[OFR2] La2CaAl in No. 123: volume = 33.5 Å³/atom
[DFT (r2SCAN)] WMoRhAg in No. 47: volume = 15.3 Å³/atom
[r²SCAN+rVV10] Ba2LaNbO6 in No. 87: volume = 16.0 Å³/atom; vs experiment: Ba2LaNbO6 (C2/m): volume = 16.10 Å³/atom (diffraction)
[HSE06+D3(BJ)] ScSbSe3 in No. 11, -1% uniaxial deformation along [100]: volume = 24.7 Å³/atom
[PET-MAD-S 1.6 (machine-learned potential)] ZrPdSn in F-43m, +1% biaxial strain in the (111) plane: volume = 21.6 Å³/atom; vs experiment: unstrained ZrPdSn (F-43m): volume = 21.05 Å³/atom (diffraction)
[DFT (PBEsol)] Ba2Mg2P2O in No. 139: volume = 21.8 Å³/atom
[r²SCAN+rVV10+SOC] Hf3C2N in No. 139: volume = 12.1 Å³/atom
[hybrid DFT (HSE06)] CdZn3Se3Te in No. 156, +1.5% uniaxial deformation along [11-20]: volume = 26.1 Å³/atom
[vdW-DF-C09] Pt3TeS5 in No. 8, +3% uniaxial deformation along [010]: volume = 19.1 Å³/atom
[hybrid DFT (HSE06)] RbPdH3 in P63/mmc: volume = 16.5 Å³/atom
[vdW-DF] K3H2F in No. 139: volume = 22.2 Å³/atom
[rVV10] InGaO3 in No. 36, -0.75% uniaxial deformation along [100]: volume = 12.9 Å³/atom; vs experiment: unstrained InGaO3 (P63/mmc): volume = 11.42 Å³/atom (diffraction)